Computed values

According to rev-vdW-DF2, L12 Pd3Y [Pm-3m] has a volume per atom of 17 Å3/atom. When it is measured, the volume is 16.83 Å³/atom (diffraction).
At the revPBE+D3 level, zircon-type lutetium orthovanadate shows a volume per atom of 13 Å3/atom. In the lab, it shows a volume of 12.80 Å³/atom (298 K, diffraction).